Simulation summary

rhombohedral Al3 As2 Ga2 P3 in R3m, uniaxial strain ∥ [0001]: +2.25% by GFN1-xTB (tight binding) => volume 22.4 Å³/atom
trigonal C3 Ge3 Si8 Sn2 in P3m1, uniaxial strain ∥ [0001]: -1% by r2SCAN => volume 18.4 Å³/atom
GeSi3O8 in Cmmm by PBEsol => volume 8.3 Å³/atom
cubic cadmium phosphide in Pn3̄m by PBE => volume 24.5 Å³/atom; vs experiment: volume = 22.25 Å³/atom (diffraction)
tetragonal Au1 Ga1 Te2 in P4/mmm, P4/mmm configuration, 50% heteroatomic pairs by SevenNet-l3i5 (machine-learned potential) => volume 25.2 Å³/atom
tetragonal Al2 Mo1 O6 in P4₂/mnm by CHGNet 0.3.0 (machine-learned potential) => volume 10.0 Å³/atom
B3 zinc oxide by LDA+U => volume 10.7 Å³/atom; vs experiment: ZnO (P63mc): volume = 11.80 Å³/atom (diffraction)
Pt3TeSe5 in P31m by PET-MAD-S 1.6 (machine-learned potential) (remark: doubtful: it relaxed to a cell whose proportions differ from the given one's by over 8%) => volume 23.3 Å³/atom
trigonal O12 Pb1 Sb4 Zn1 in P3̄1m by PBEsol => volume 13.0 Å³/atom
rhombohedral Al1 Au1 I4 in R3̄m by rVV10 => volume 33.1 Å³/atom
orthorhombic Ge1 Ti1 Zr1 in Cmcm by RPBE => volume 18.9 Å³/atom
monoclinic Ge1 Si1 Sn1 in Cm, +0.8% (100) biaxial strain by PBE => volume 26.6 Å³/atom
D03 triiron aluminide, pressure: 5 GPa by WC => volume 11.2 Å³/atom
orthorhombic tantalum pentoxide in Pmm2 by MACE-MPA-0+D3(BJ) (machine-learned potential) (remark: doubtful) => volume 12.6 Å³/atom; vs experiment: Ta2O5 (Pmmm): volume = 12.73 Å³/atom (diffraction)
TaBGe2 in R3m by PBEsol => volume 15.0 Å³/atom
monoclinic Br2 Cd1 Cl2 Mg1 in Cm by PBE+D3(BJ) => volume 25.8 Å³/atom
tetragonal aluminum antimonide in I4̄m2 by PET-OMAD-S (machine-learned potential) => volume 22.6 Å³/atom; vs experiment: AlSb (F-43m): volume = 28.86 Å³/atom (diffraction)
orthorhombic Ge2 O8 Pb1 Si1 in Cmm2 by PBEsol => volume 10.1 Å³/atom
hcp magnesium in P6₃/mmc, -2.4% (112̄0) biaxial strain by PBEsol => volume 21.9 Å³/atom; vs experiment: unstrained Mg (P63/mmc): volume = 23.24 Å³/atom (diffraction)
orthorhombic Ni4 Pb4 Pr3 in Immm by PBE => volume 22.5 Å³/atom
HfVO4 in Cmmm, -1.5% uniaxial strain along [001] by PBE => volume 11.3 Å³/atom
trigonal Al2 C4 Ta3 Ti3 in P3̄m1, +2.4% (0001) biaxial strain by PBE => volume 13.5 Å³/atom
trigonal Li1 O1 Te1 Y1 in P3m1 by MACE-MPA-0 (machine-learned potential) => volume 21.2 Å³/atom
orthorhombic Ge3 Si5 in Amm2, +3% (001) biaxial strain by GFN1-xTB (tight binding) => volume 23.5 Å³/atom